Simulation summary

Q: What does LDA give for GaScO3 in R-3, #148 (uniaxially strained by -0.75% along [11-20])?
A: The calculated Eg is 4.18 eV.

Q: What does PET-OMat-S (machine-learned potential) give for NiAs-type ScTe in P63/mmc (+3% biaxial strain in the (0001) plane)?
A: The strain-induced change in total energy is 9.575 meV atom⁻¹ and the avg. in-plane stress (+ = tension) is 2.027 GPa.

Q: What does PBE+U give for Os2FeO6 in P21/c, #14?
A: The net magnetization is 0.00 μB/atom.

Task: estimate the PBE+U result for Y2MnFeO6 in P21/c.
Answer: volume per atom 11.6 Å³/atom

Task: estimate the PBE0@PBE result for CdCl2 in R-3m, #166.
Answer: calculated direct band gap 5.724 eV
As measured, CdCl2 (R-3m) has a band gap of 6.4 eV (single crystal, near-normal-incidence reflectance).

Q: What does PBE give for ordered Ga0.5Al0.5As in P3m1, #156?
A: The volume per atom is 23.7 Å³/atom.

Q: What does PET-MAD-S 1.6 (machine-learned potential) give for TlNbSn2 in P63mc, #186?
A: The lowest q = 0 optical phonon frequency ν_opt (minus sign if imaginary) is -40.17 1/cm.

Task: estimate the LDA result for ScCu2InO4 in P-3m1, #164.
Answer: lowest q = 0 optical phonon frequency ν_opt (minus sign if imaginary) 41.78 1/cm